| Crystal | Symmetry | Case | Theory | Remark | Result | measured |
|---|---|---|---|---|---|---|
| WRuRhPt | Pmmm | - | DFT-LDA | doubtful: it includes the strain energy of another functional's geometry | formation energy -0.20 eV/atom | - |
| Nb2SnSe6 | P-3m1 | - | r2SCAN+rVV10+SOC | - | calculated bandgap 0.00 eV | - |
| orthorhombic MgSiN2 | Pna21 | +2.25% biaxial strain in the (100) plane, other dimensions held | GGA-PBEsol | - | εs 9.5 | unstrained MgSiN2 (Pna21): static permittivity 9.5 (powder) |
| Hf4VRu | P4/mmm | - | SCAN | not the ground state | electronic DOS in a window of about ±0.2 eV centered on the Fermi energy 0.856 states/eV per atom; degree of spin polarisation around EF -11.39 %; maximum local spin moment 2.112 Bohr magnetons | - |
| AgLaPt | P4/nmm | - | GGA-PBEsol | - | elastic tensor component C33 143.4 GPa; elastic tensor component C44 39.13 GPa; direction-averaged Drude plasma frequency 4.351 eV; bare in-plane plasma frequency ωp,ab 4.451 eV; intraband plasma energy for polarisation parallel to the c axis 4.146 eV; bulk resistivity × MFP, directional mean 16.29 10⁻¹⁶ Ω m² | - |
| CaYAuTe3 | Cmcm | - | BEEF-vdW | - | effective mass of electrons 0.57 m₀ | - |
| W2Co | Fmmm | - | SCAN | doubtful: it includes the strain energy of another functional's geometry | formation energy 0.17 eV/atom | - |
| SrCdOTe | P63mc | - | AM05 | doubtful | εs 13.0 | - |
| NaLaSn2O6 | R3 | - | RPA@r2SCAN | doubtful: it includes the strain energy of another functional's geometry | formation energy -2.37 eV/atom | - |
| ZnTe | F-43m | sheared by +4.5% between the [001] and [110] axes | PBEsol+U | doubtful | relative permittivity εr (electronic contribution, averaged over directions) 8.888; mean long-wavelength refractive index 2.981 | unstrained ZnTe (F-43m): electronic permittivity 7.28; unstrained ZnTe (zincblende, F-43m): refractive index 2.8 (at 1030 nm) |
| Pd2NiIn4 | R-3m | in the unit cell of Pd2NiSn4 | HSE12s+SOC | - | electronic DOS in a window of about ±0.2 eV centered on the Fermi energy 0.393 states/eV per atom | - |
| K2AuH5 | I4mm | - | PET-OMat-S (machine-learned potential) | - | softest optical mode frequency at q = 0 (negative if unstable) 77.26 cm⁻¹ | - |
| Li2Ga2S3Se | C2 | sheared by +6.75% between the [001] and [010] axes | GGA-PBEsol | - | total energy per atom referenced to zero strain 6.557 meV per atom; shearing stress (τ) 1.528 GPa | - |
| CsRbK4Te2H2 | I4/mmm | - | r²SCAN | - | average volume per atom 33.5 A^3/atom | - |
| TiV3NiZn | I4/mmm | - | GGA-PBEsol | doubtful: the cell and its end members may not have kept one structure | E_mix (ref. Ti4NiZn and V4NiZn, both P4/mmm) 49.02 meV per atom | - |
| RbIn4 | I4/mmm | - | r²SCAN | - | intrinsic resistivity at 300 K 22.7 μΩ cm | - |
| Pb2MgI6 | P-31m | - | SCAN+rVV10 | - | formation energy -1.06 eV/atom | - |
| Cd3HgSTe3 | P3m1 | - | PET-MAD-S 1.6 (machine-learned potential) | - | average volume per atom 32.7 A^3/atom | - |
| V3W5 | Im-3m | +0.75% (110) biaxial strain | PET-OMat-S (machine-learned potential) | - | softest optical mode frequency at q = 0 (negative if unstable) 139.0 cm⁻¹ | - |
| TaNbV2O10 | Amm2 | - | PBEsol+U | - | calculated direct band gap 1.741 eV | - |
| CuNbO3 | C2/m | +1.5% (100) biaxial strain | AM05 | - | calculated direct band gap 1.115 eV | unstrained CuNbO3 (C2/m): smallest direct gap 2.09 eV (powder, diffuse reflectance) |
| Sr5CaAs4P2 | Amm2 | - | HISS+SOC | - | calculated bandgap 0.94 eV | - |
| YCrF6 | R-3 | - | HSE | - | unit-cell edge length a 5.761 Å; lattice parameter c 14.11 Å; ρ 3.130 g/cc; mean distance to the closest neighbouring atom 1.938 Å; minimum first-shell distance around Y 2.169 Å; first-shell Y bond distance (max.) 2.169 Å | - |
| In3AlSb4 | P-43m | - | r²SCAN | - | softest optical mode frequency at q = 0 (negative if unstable) 41.41 cm⁻¹; mean phonon thermal conductivity κph at a temperature of 300 K 13.55 W/(m K); average lattice thermal conductivity of the isotopically pure crystal at room temperature 13.63 W/(m K) | - |
| Sc2Zr2FeRuCo2 | I4mm | +1.2% (001) biaxial strain | GGA-PBEsol | - | softest optical mode frequency at q = 0 (negative if unstable) 111.0 cm⁻¹ | - |
| Na2AcYS4 | P2/m | under 3 GPa | GGA-PBEsol | - | average volume per atom 22.9 A^3/atom | - |
| TaGa2Al | I4/mmm | - | GGA-PBEsol | - | softest optical mode frequency at q = 0 (negative if unstable) 118.4 cm⁻¹; phonon-limited basal-plane resistivity at room temperature 42.28 μΩ cm; 300 K lattice-scattering resistivity along c 19.23 μΩ cm; electron-phonon coupling constant λ 0.140; electronic mean free path ℓ at room temperature 13.77 nm | - |
| MoN | P63/mmc | uniaxially strained by -0.5% along [0001] | rev-vdW-DF2 | - | calculated bandgap 0.00 eV | unstrained MoN (hexagonal, ordered, P63mc): band gap 0 eV (a metal, no gap) |
| NaSrP | F-43m | - | HSE | - | calculated bandgap 2.32 eV | - |
| ZnS | P3m1 | +2% (10-10) biaxial strain | HSE | - | softest optical mode frequency at q = 0 (negative if unstable) 27.31 cm⁻¹ | - |
| YScIrZn | F-43m | - | MACE-MPA-0 (machine-learned potential) | - | formation energy -0.64 eV/atom | - |
| CaAg2In | Fm-3m | under 6 GPa | r²SCAN | without LO-TO splitting | highest phonon wavenumber at q = 0 (without LO–TO splitting) 224 cm⁻¹ | - |